DFT results

Compound	Symmetry	Case	Theory	Remark	Theoretical smallest direct gap [eV]	measured
6H-silicon carbide	P6₃mc	initialized in the P63mc phase	HSEsol	-	4.115	SiC (3C, F-43m): smallest direct gap = 6.0 eV (298 K)
zinc-blende GaAs	F-43m	-	GW (G₀W₀@PBE)	-	0.570	band gap = 1.43 eV (sphalerite, at Γ)
CuAu-ordered GaInSb₂	-	P = 1.5 GPa	r²SCAN	-	0.182	Ga0.5In0.5Sb (alloy, F-43m) at ambient pressure: band gap = 0.34 eV
Cd₂SSe	P3m1	-	HSE06@PBE	-	1.462	-
Sc₅In₂N₇	R3̄m	-	PBE	-	1.507	-
Ag₂HfMoF₁₂	Cmmm	-	PBE0	doubtful: the step to a band edge, which was taken from another method's bands, may not hold here	1.431	-
Cd2STe	P3m1	+0.5% uniaxial strain along [11-20]	HSE06	-	0.859	-
InGa₂As₃	Imm2	-	r²SCAN	-	0.734	-
NaAgS	Pnma	at 8 GPa	LAK	-	1.106	-
In₂GaN₃	Cmc2₁	-	PBE0@PBE	-	1.698	-
MgAg₂GeTe₄	I4̄	-	HSE06@PBE	doubtful: the step to a band edge, which was taken from another method's bands, may not hold here	0.977	-
aluminium phosphate (AlPO₄)	I4̄	under uniaxial strain of +1.2% in the [110] direction	HSE06@PBE	-	7.520	-
MgZnO₂	Cm	under uniaxial strain of -2.4% in the [010] direction	PBE	-	1.735	MgZnO2 (alloy, P63mc): band gap = 4.5 eV (film)
alpha-quartz germania	-	-	GW (G₀W₀@PBE)	-	5.779	band gap = 6.6 eV (hexagonal, quartz type)
GeSi₇	Pm	lattice parameters set to PbSi₇ values	PBEsol	-	0.463	-
BiInSe3	-	sheet, +1.6% biaxial strain in its plane	HSE06@PBE	-	1.835	-
Li₅AgCl₆	C2/m	-	r²SCAN	-	4.436	-
Li2TaNbO6	R3	-	LAK	-	4.157	-
Zn₄GeSiO₈	I4̄	under uniaxial strain of +0.75% in the [001] direction	HSE06@PBE	-	4.341	-
AlBP₂	Pmm2	-	rev-vdW-DF2	-	0.832	-
In₆Ga₂Te₇S	Amm2	uniaxial ε_[100] = +2%, ε_⊥ = 0	r²SCAN	-	0.296	-
KLaHf₂O₆	P4/mmm	-	r²SCAN	-	4.282	-
InAl7N8	Cmmm	-	HSE06@PBE	-	5.216	-
titanium dioxide (TiO₂)	P4₂/nmc	-	PBE	-	2.549	TiO2 (anatase, I41/amd): smallest direct gap = 3.98 eV (experiment quoted from earlier work)
w-BN	P63mc	-	HSE06	-	9.895	BN (hexagonal (layered), P63/mmc): smallest direct gap = 6.42 eV (film, 300 K, photocurrent excitation spectroscopy)
Zn₄GeSi₃As₈	P4̄	-	r²SCAN	-	1.260	-
ScAl₃N₄	P3m1	-	revPBE	-	3.131	-
TlNbO₄	Cmmm	-	GW (G₀W₀@LDA)	-	2.501	-
yttrium oxyiodide (YOI)	P4/nmm	lattice parameters set to BiOI values	HSE06@PBE	-	4.672	-
cubic perovskite barium zirconate	-	under uniaxial strain of +1% in the [111] direction	HSE06@PBE	-	5.191	unstrained BaZrO3 (cubic perovskite, Pm-3m): smallest direct gap = 5.3 eV (Γ-Γ)
Ga2InSb2As	P3m1	at 6 GPa	GW (G₀W₀@PBE)	-	0.872	-
PbCdTe2	P3m1	at 0.5 GPa	HSE06	-	1.905	-